crystal  space group  case  method  result  experiment
Ca2TaSnO6  P4/mmm  at 5 GPa  PET-OMat-S (machine-learned potential)  atomic volume 13.2 Å³/atom  -
MgZnO₂  No. 187  -1.5% (101̄0) biaxial strain  rigid-ion Morse (force field)  strain energy E_s 2.490 meV per atom; average of the two in-plane principal stresses (tension taken as positive) -2.470 GPa  -
CuIn₄  No. 139  [100] axis strained uniaxially by -3%  PBE  electronic DOS in a window of about ±0.2 eV centered on the Fermi energy 0.424 states/eV per atom; strain energy E_s 1.518 meV per atom; axial stress under uniaxial loading (tensile positive) -0.408 GPa  -
mercury(II) sulfide  No. 152  under an applied pressure of 2 GPa  PBEsol  cell length a 3.839 Å; lattice parameter c 9.407 Å; density 9.652 g/cc; mean nearest-neighbour distance 2.663 Å; minimum distance from Hg to its nearest neighbors 2.663 Å; longest Hg–X distance (X = first-shell neighbor) 2.797 Å  HgS (cinnabar, P3121) at ambient pressure: a = 4.15, c = 9.5 Å, density 8.1 g/cm³
BaAgAs  No. 194  [0001] axis strained uniaxially by +0.75%  PBE  theoretical VBM–CBM gap 0.00 eV  -
silver metaniobate  No. 148  -  SevenNet-l3i5 (machine-learned potential)  atomic volume 14.2 Å³/atom  AgNbO3 (Pbcm): volume 12.15 Å³/atom (292 K, diffraction)
Ga₂PAs  No. 160  R3m ordering, 12% unlike pairs  GFN1-xTB (tight binding)  atomic volume 23.3 Å³/atom  -
nickel  -  -1% (111) biaxial strain  MEAM (force field)  strain energy E_s 2.934 meV per atom; average of the two in-plane principal stresses (tension taken as positive) -4.419 GPa  -